Calculated properties

VMoSe2Te2 (P-6m2); r2SCAN+rVV10; density of states within about 0.2 eV of the Fermi level 0.078 states/eV per atom; spin polarisation near the Fermi level -91.75 %; largest spin moment on one atom 1.114 μB
MoSbBr (P6̄m2); PBE+D3(BJ); density of states within about 0.2 eV of the Fermi level 1.026 states/eV per atom
orthorhombic strontium hafnium oxide (Pnma), +3.6% biaxial strain in the (001) plane; PBE; calculated band gap 3.85 eV [experiment: SrHfO3 (Pnma): band gap = 6.1 eV (film, spectroscopic ellipsometry)]
InGaAl2O6 (P-3m1); PBE; mean electron effective mass 0.29 electron masses
tantalum(V) oxide (Pmm2), -0.5% uniaxial strain along [001]; r²SCAN; mean electron effective mass 0.58 electron masses
CuC₅N₃H₄S (P2₁); PBE+D3(BJ); hole mass (harmonic mean over directions) 1.520 m_e
Al₂PBi (R3̄m), on the lattice of Al2PSb; revPBE+D3(BJ) (remark: without LO-TO splitting); highest zone-center phonon frequency 330 cm⁻¹
LiBiTi₂O₆ (R3), -1% biaxial strain in the (0001) plane; PBEsol; energy relative to the unstrained cell 1.934 meV/atom; mean in-plane stress, positive in tension -2.790 GPa
tantalum heminitride (I4₁/amd); PBEsol; density of states within about 0.2 eV of the Fermi level 0.393 states/eV per atom
RuCoNi₂Si₈ (P4mm), -0.5% biaxial strain in the (001) plane; PET-OMat-S (machine-learned potential); volume 13.6 Å³ per atom
AuBiO₂ (P3m1); HSE06@PBE; calculated smallest direct gap 2.065 eV
GaB4N5 (R3m); GFN1-xTB (tight binding); mean electron effective mass 2.87 electron masses
CdV₂Se₄ (Fd3̄m); WC; net magnetic moment 0.57 μB per atom
ScInCd₂Al₂O₈ (Pm), at 3 GPa; PBE0; calculated band gap 3.80 eV
MgScGaSnN₄ (Pm); PET-OMat-S (machine-learned potential); shear modulus (Hill average) 58.98 GPa; Young's modulus (Hill average) 153.6 GPa
Ga5AlP3Sb3 (R3); PBE; volume 25.8 Å³ per atom